Computed values

| crystal | symmetry | case | theory | remark | static dielectric constant ε<sub>0</sub> | expt. |
|---|---|---|---|---|---|---|
| SrSiAs<sub>2</sub> | I-42d, tetragonal | - | DFT (PBEsol) | doubtful | 19 | - |
| BaAlGaB<sub>2</sub>O<sub>7</sub> | R3, rhombohedral | under uniaxial strain of +1.2% in the [11-20] direction | r2SCAN meta-GGA | - | 6 | - |
| ordered Mg<sub>0.75</sub>Zn<sub>0.25</sub>Se | P-43m, cubic | P = 10 GPa | DFT (PBEsol) | - | 7 | - |
| Rb2HOBr | P21/m | +0.5% uniaxial strain along [001] | r2SCAN meta-GGA | - | 6 | - |
| zinc-blende scandium mononitride | F-43m, cubic | - | DFT (PBEsol) | - | 13 | ScN (Fm-3m): static permittivity 29.5 (film, spectroscopic ellipsometry) |
| OII-hafnium dioxide | - | -2.4% biaxial strain parallel to (001) | r2SCAN meta-GGA | - | 22 | unstrained HfO2 (phase not stated): static permittivity 25 (298 K) |
| Pd<sub>2</sub>P<sub>4</sub>S<sub>11</sub>O | P2, monoclinic | - | r2SCAN meta-GGA | - | 9 | - |
| ordered Na<sub>0.5</sub>Li<sub>0.5</sub>AlSe<sub>2</sub> | I-4, tetragonal | - | DFT (PBEsol) | - | 8 | - |
| RbO<sub>2</sub>Cl | Cmcm, orthorhombic | keeping the KO<sub>2</sub>Cl lattice | r2SCAN+D4 | - | 5 | - |
| KRb2CsS2 | P-4m2, no. 115 | - | r2SCAN meta-GGA | - | 6 | - |
| InGaSTe<sub>2</sub> | Cc, monoclinic | -1% biaxial strain parallel to (001) | r2SCAN meta-GGA | - | 12 | - |
| LiSnBr3 | P21/m | +3.38% shear strain between [100] and [010] | DFT (PBEsol) | doubtful | 14 | - |
| HgTa<sub>2</sub>O<sub>6</sub> | Imm2, orthorhombic | - | DFT (PBEsol) | - | 112 | - |
| La4S2TeSeH4 | C2/m | +2.4% biaxial strain in the (001) plane | r2SCAN meta-GGA | - | 17 | - |
| LaYO<sub>2</sub>H<sub>2</sub> | P-4m2, tetragonal | (1,1) superlattice | r2SCAN meta-GGA | - | 17 | - |
| Ba2SrPbTe4 | P2/m | - | DFT (PBEsol) | - | 19 | - |